Simulation summary

Rb2K2AgAuP2 (Pm, no. 6) | r²SCAN | theoretical smallest direct gap 1.293 eV
stannite Cu2HgSiTe4 (I-42m, no. 121), at 3 GPa | r2SCAN0 | theoretical smallest direct gap 1.762 eV
BeCd3S2Se2 (R3m, no. 160) | TPSSh | theoretical smallest direct gap 1.754 eV
NbF5 (P4/n), at 4.5 GPa | DD-r2SCANH | theoretical smallest direct gap 9.574 eV
ε-iron monosilicide (P2_13, no. 198), at 12 GPa | GW (G0W0 from PBE) (remark: doubtful) | theoretical smallest direct gap 0.286 eV; vs measured: FeSi (P213) at ambient pressure: smallest direct gap = 0.08 eV (single crystal, 4.2 K, infrared reflectivity and THz spectroscopy)
Al6PAs5 (R3) | HSE06 | theoretical smallest direct gap 2.650 eV | median energy of the optical transitions 5.440 eV
Ge3As2Sb (C2/m) | HSEsol | theoretical smallest direct gap 0.550 eV
Ba3Sc4O9 (R-3, no. 148) | HSE06 | theoretical smallest direct gap 5.395 eV